Calculated properties

1. SbSe3 (P4/mmm), (100) surface, 5.8 Å film: r²SCAN workfunction 5.6 eV
2. monoclinic Si₄C₃Ge (Cm), (010) face, 8.0 Å film: PBEsol mean nearest-neighbour distance 1.917 angstrom, z_max − z_min of the slab's atomic positions 8.226 angstrom, smallest interatomic separation 1.781 angstrom
3. orthorhombic TaWC₂ (Pmm2), neutral C vacancy defect (VC) (next to 4 Ta and 2 W), 32-atom cell, from the pure elements: PBE ΔEf 1.2 eV
4. CdTe, (110) film, about 14 Å thick, with S for the outermost Te: RPBE EA 4.2 eV
5. alpha-cristobalite silicon(IV) oxide (P4₃2₁2): PBE calculated band gap 6.1 eV; vs experiment: SiO2 (phase not stated): band gap = 9.0 eV (300 K)
6. rhombohedral Ge₃Si (R3m), (112̄0) face, 9.9 Å film, hydrogen-capped: HSE06@PBE calculated band gap 1.6 eV
7. monoclinic Sn₂Te₂SSe (Cm): r²SCAN near-Fermi-level density of states (DOS, window half-width ≈ 0.4 eV) 0.313 states/eV per atom
8. h-ZrRuP (P-62m), (10-10) surface, 11.1 Å film: PBE workfunction 3.5 eV
9. Hf2ZrSnO8 (Pm): LDA (remark: doubtful: the cell and its end members may not have kept one structure) excess enthalpy over a mechanical mixture of P21/m HfZrO₄ and P21/m HfSnO₄ 8.625 meV atom⁻¹
10. MgSiO3 (Imm2), Al substituting for Si (site 1 of 2), 1 in 6: MACE-MPA-0+D3(BJ) (machine-learned potential) substitutional energy 0.3 eV
11. orthorhombic copper(II) sulphide (Cmcm), (001) face, 13.7 Å film: PBE near-Fermi-level density of states (DOS, window half-width ≈ 0.2 eV) 0.231 states/eV per atom
12. monoclinic In₃Se₂S (Cm), atomically thin sheet, 2 layers: LDA calculated direct gap Eg,dir 1.087 eV
13. monoclinic VPO₅ (oxovanadium(V) phosphate) (C2/m): PBEsol a-axis lattice constant 8.893 angstrom, b-axis lattice constant 6.203 angstrom, unit cell dimension c 6.202 angstrom
14. Bi2InSbTe6, sheet: HSE06@PBE (remark: doubtful) EA 4.6 eV
15. hexagonal close-packed elemental ruthenium, (0001) face, 8.6 Å film: PBE workfunction 5.0 eV; vs experiment: work function = 5.4 eV (hcp, single crystal, (0001) face)
16. trigonal InGaPAs (P3m1): PBE calculated occupied-unoccupied gap 0.175 eV
17. trigonal Ga₄Se₃S (P3m1), Zn substituting for Ga (ZnGa) (site 2 of 4), 1 in 16: r2SCAN+D3(BJ) (remark: doubtful: the moment doesn't fit the electron count, so bands are partly filled on this k-mesh) total magnetic moment per cell 0.556 μ_B, largest atomic spin magnetic moment 0.030 μ_B
18. YInN2 (P4/mmm), neutral In-on-Y antisite, 32-atom cell: PBE near-Fermi-level density of states (DOS, window half-width ≈ 0.4 eV) 0.053 states/eV per atom
19. MgCdZn4O6 (P2/m), neutral O vacancy (site 3 of 4), 24-atom cell, from the pure elements: PBE (remark: doubtful: it includes the strain energy of another functional's geometry) ΔEf 3.8 eV
20. tetragonal LaCuOSe (lanthanum copper oxyselenide) (P4/nmm), (100) face, 6.0 Å film: PBEsol surface energy σ 0.9 J/m²
21. rhombohedral PtTe (R3̄m), Sb substituting for Te (SbTe), under +1% of biaxial strain in the (0001) plane, 1 in 14: PW91 near-Fermi-level density of states (DOS, window half-width ≈ 0.4 eV) 0.451 states/eV per atom
22. triclinic SiGe (P1), neutral Ge vacancy defect (VGe) (site 2 of 4), 32-atom cell: GFN1-xTB (tight binding) calculated occupied-unoccupied gap 0.000 eV
23. Zr₃Al, (111) thin film, about 8 Å thick, with Tl for the outermost Al: r²SCAN workfunction 4.1 eV
24. antifluorite dimagnesium germanide (Fm3̄m), (111) face, 14.7 Å film: HSE06@PBE calculated band gap 0.9 eV; vs experiment: bulk Mg2Ge (Fm-3m): band gap = 0.54 eV (polycrystal)